DFT results

Li3PSe4 (P-43m) by r2SCAN meta-GGA → calculated E_g (direct) 2.502 eV
SrMoO4 (R-3m) by N12 (remark: without LO-TO splitting) → highest optical phonon frequency at Γ 795 1/cm [experiment: SrMoO4 (I41/a): highest zone-centre phonon 886 cm⁻¹ (powder, FT-Raman)]
3C-SiC (F-43m), ε_biax = +1% in the (110) plane by PBEsol+D3 → E_strain 3.648 meV atom⁻¹, average in-plane stress (tensile positive) 5.506 GPa
TiGa2Al3 (P-4m2) by SevenNet-0 (machine-learned potential) (remark: doubtful: the cell is unstable against strain in DFT) → bulk modulus B 79 GPa
Ga2S2Te (I41md) by DFT (PBEsol) → bulk modulus B 28 GPa
SnHgS2 (P3m1) by PET-OMAD-S (machine-learned potential) (remark: doubtful: it relaxed to a cell whose proportions differ from the given one's by over 8%) → cell volume per atom 26.2 Å³ per atom
CsRbH2I4 (I422) by r2SCAN+D4 → cell volume per atom 39.8 Å³ per atom
Ba2GeSe4 (Ama2), ε_biax = -0.8% in the (001) plane by r2SCAN meta-GGA → E_strain 0.550 meV atom⁻¹, average in-plane stress (tensile positive) -0.338 GPa
K3AgO2 (Ibam) by revM11 → calculated E_g (direct) 7.888 eV
YCo2P2 (I4/mmm) by r2SCAN meta-GGA → E_f -1.05 eV per atom
WOBr3 (C2/m) by vdW-DF-cx → average DOS within approximately ±0.2 eV of the Fermi level 0.979 states/eV per atom
LaAl2Si2 (P-3m1), ε_biax = +2% in the (0001) plane by r2SCAN-L → average DOS within approximately ±0.2 eV of the Fermi level 0.375 states/eV per atom, E_strain 5.158 meV atom⁻¹, average in-plane stress (tensile positive) 2.295 GPa
SiO2 (C2), under biaxial strain of -2.4% in the (010) plane, other dimensions fixed by HSE06 hybrid DFT (remark: without LO-TO splitting) → highest optical phonon frequency at Γ 1242 1/cm [experiment: unstrained SiO2 (P42/mnm): highest zone-centre phonon 966.2 cm⁻¹ (Raman)]
Ca2ZnWO6 (I4/m) by DFT-LDA → E_f -2.80 eV per atom
K3SH (Pm-3m) by HSE06 hybrid DFT → electron effective mass m* 0.50 mₑ
Ba2Sr2AsSbBr2 (P2/m) by DFT (PBEsol) → E_f -1.58 eV per atom
Hf6NiSb2 (P-62m) by PET-OMat-S (machine-learned potential) → cell volume per atom 20.8 Å³ per atom
Al2Se2S (Cm) by rVV10 (remark: doubtful) → electron effective mass m* 0.37 mₑ
Hf2TiSb (P4/mmm) by MS1 → average DOS within approximately ±0.2 eV of the Fermi level 0.710 states/eV per atom, Fermi velocity averaged over the Fermi surface 3.413 10⁵ m/s, electron spin polarization in an energy window around E_F 7.00 %, maximum site-projected spin moment 1.011 μB
stannite-type CuZn2InS4, +0.8% axial strain in the [110] direction by PET-MAD-S 1.6 (machine-learned potential) → E_strain 0.302 meV atom⁻¹, tension-positive uniaxial stress 0.597 GPa
BaSc2As2 (I4/mmm) by optB86b-vdW → average DOS within approximately ±0.2 eV of the Fermi level 1.009 states/eV per atom
HfZrTiN3 (P63mc) by optB88-vdW → average DOS within approximately ±0.4 eV of the Fermi level 0.334 states/eV per atom
Sr2K3TlO4 (Cm) by r2SCAN+D3(BJ) → E_f -1.90 eV per atom
Ga2Al2PSb2As (C2) by DFT-LDA (remark: without LO-TO splitting) → highest optical phonon frequency at Γ 408 1/cm
HfZrGeN (P-6m2) by DFT-LDA → average DOS within approximately ±0.2 eV of the Fermi level 0.390 states/eV per atom
Rh3Cu (P4/mmm) by MACE-MPA-0 (machine-learned potential) → bulk modulus B 216 GPa
In2Ga3BP6 (Pmm2) by HSE06 hybrid DFT → electron effective mass m* 0.38 mₑ
CdCu4 (I4/m) by r2SCAN meta-GGA → volumetric mass density 9.278 g/cm3, mean nearest-neighbour distance 2.540 Å, lattice parameter a 5.918 Å, lattice constant c 3.747 Å, average Cd-site bond length (12 nearest neighbors) 2.671 Å
YCuSn (P4/nmm) by DFT (PBEsol) → bulk modulus B 83 GPa
NiZnAs (P4/nmm) by r2SCAN meta-GGA → lattice parameter a 3.944 Å, lattice constant c 5.523 Å, volumetric mass density 7.691 g/cm3, mean nearest-neighbour distance 2.451 Å
Mg2ZnC3N6 (C2/m), at 16 GPa by HSE06 hybrid DFT → cell volume per atom 9.4 Å³ per atom
VMo2S5Se (P3m1), at the lattice parameters of WMo2S5Se by rVV10 → magnetization M 0.09 μB/atom